Simulation summary

orthorhombic Mg2GeO4 (Imma, no. 74), ε = +2% along [001], all other strain components zero; DFT (PBEsol) (remark: without LO-TO splitting); top zone-centre optical mode: 759 cm^-1 [measured: unstrained Mg2GeO4 (Fd-3m): highest zone-centre phonon 777 cm⁻¹ (powder, Raman)]
cubic PtMn (Pm-3m, no. 221); HSE12 (remark: not the ground state; without LO-TO splitting); top zone-centre optical mode: 211 cm^-1
zincblende BeTe; GFN1-xTB (tight binding) (remark: without LO-TO splitting); top zone-centre optical mode: 629 cm^-1 [measured: BeTe (F-43m): highest zone-centre phonon 461 cm⁻¹ (film, Raman scattering)]
MoPd3 (P63/mmc); HSE12s (remark: without LO-TO splitting); top zone-centre optical mode: 243 cm^-1
rhombohedral BiFeB2O6 (R-3, no. 148), keeping the YFeB2O6 lattice; PET-OMat-S (machine-learned potential) (remark: without LO-TO splitting); top zone-centre optical mode: 1236 cm^-1
tetragonal IrCu2Zn (I4/mmm, no. 139); DFT (PBEsol) (remark: without LO-TO splitting); top zone-centre optical mode: 234 cm^-1
RbKH2I4 (I222); optB88-vdW (remark: without LO-TO splitting); top zone-centre optical mode: 712 cm^-1
LiZrRhSi (F-43m); BEEF-vdW (remark: without LO-TO splitting); top zone-centre optical mode: 462 cm^-1
Ca6Te2S3Se (C2); PET-OMat-S (machine-learned potential) (remark: without LO-TO splitting); top zone-centre optical mode: 252 cm^-1
rhombohedral HfSeH2 (R3m, no. 160), ε_biax = -2.25% in the (0001) plane; MACE-MPA-0 (machine-learned potential) (remark: without LO-TO splitting); top zone-centre optical mode: 1293 cm^-1
tetragonal TaPd (P4/nmm, no. 129), ε_biax = -3% in the (001) plane; DFT (r2SCAN) (remark: without LO-TO splitting); top zone-centre optical mode: 209 cm^-1
trigonal Ta2CO (P-3m1, no. 164); DFT (PBEsol) (remark: without LO-TO splitting); top zone-centre optical mode: 667 cm^-1
rhombohedral HfInSeS (R3m, no. 160); DFT (PBEsol) (remark: without LO-TO splitting); top zone-centre optical mode: 294 cm^-1
cubic InSnCu4 (F-43m, no. 216), keeping the InNbCu4 lattice; hybrid DFT (HSE06) (remark: without LO-TO splitting); top zone-centre optical mode: 307 cm^-1
tetragonal ordered Ga0.4Al0.6Sb (I-4m2, no. 119); DFT (PBEsol) (remark: without LO-TO splitting); top zone-centre optical mode: 335 cm^-1
orthorhombic TiWGe2Si2 (F222, no. 22); DFT (PBEsol) (remark: without LO-TO splitting); top zone-centre optical mode: 379 cm^-1
Zn7S3Te4 (Imm2); Stillinger-Weber (force field) (remark: without LO-TO splitting); top zone-centre optical mode: 457 cm^-1
RbBaSrO6I (R3); DFT (r2SCAN) (remark: without LO-TO splitting); top zone-centre optical mode: 695 cm^-1
rhombohedral Rh2Cu3 (R-3m, no. 166), ε_biax = +1.5% in the (0001) plane; DFT (r2SCAN) (remark: without LO-TO splitting); top zone-centre optical mode: 254 cm^-1
tetragonal PbCl4 (I-42m, no. 121), external pressure of 1.5 GPa; PBEsol+D3(BJ) (remark: without LO-TO splitting); top zone-centre optical mode: 328 cm^-1
tetragonal CsK2OCl (P4/mbm, no. 127), keeping the RbK2OCl lattice; DFT (r2SCAN) (remark: without LO-TO splitting); top zone-centre optical mode: 274 cm^-1
tetragonal LaRuCoAs2 (I-4m2, no. 119); DFT (PBEsol) (remark: without LO-TO splitting); top zone-centre optical mode: 303 cm^-1
B2 RhAl (Pm-3m, no. 221), (110) plane strained biaxially by -3%, remaining dimensions unchanged; hybrid DFT (HSE06) (remark: without LO-TO splitting); top zone-centre optical mode: 348 cm^-1
cubic CdSe (F-43m, no. 216), under uniaxial strain of +1.5% in the [110] direction; bond-order (force field) (remark: without LO-TO splitting); top zone-centre optical mode: 226 cm^-1 [measured: unstrained CdSe (zincblende, F-43m): zone-centre TO phonon 169 cm⁻¹ (300 K)]
tetragonal ordered In0.2Ga0.8Sb (I-4m2, no. 119); hybrid DFT (HSE06) (remark: without LO-TO splitting); top zone-centre optical mode: 226 cm^-1
orthorhombic SrPdNi (Imma, no. 74); DFT (PBEsol) (remark: without LO-TO splitting); top zone-centre optical mode: 211 cm^-1
HfNiAs (P63/mmc); HSE12s (remark: without LO-TO splitting); top zone-centre optical mode: 340 cm^-1
Zr2Ti2PbAs (I4mm); MACE-MPA-0 (machine-learned potential) (remark: without LO-TO splitting); top zone-centre optical mode: 266 cm^-1
tetragonal YLuV2Se8 (I-4, no. 82), ε_biax = -0.75% in the (001) plane; DFT (PBEsol) (remark: without LO-TO splitting); top zone-centre optical mode: 345 cm^-1
orthorhombic ordered AlAs0.2Sb0.8 (Imm2, no. 44); DFT (r2SCAN) (remark: without LO-TO splitting); top zone-centre optical mode: 341 cm^-1
trigonal GeSi6C (P3m1, no. 156), (0001) plane strained biaxially by +1.5%, remaining dimensions unchanged; DFT (PBEsol) (remark: without LO-TO splitting); top zone-centre optical mode: 622 cm^-1
tetragonal SrAgO2 (P4/mmm, no. 123); DFT-LDA (remark: without LO-TO splitting); top zone-centre optical mode: 597 cm^-1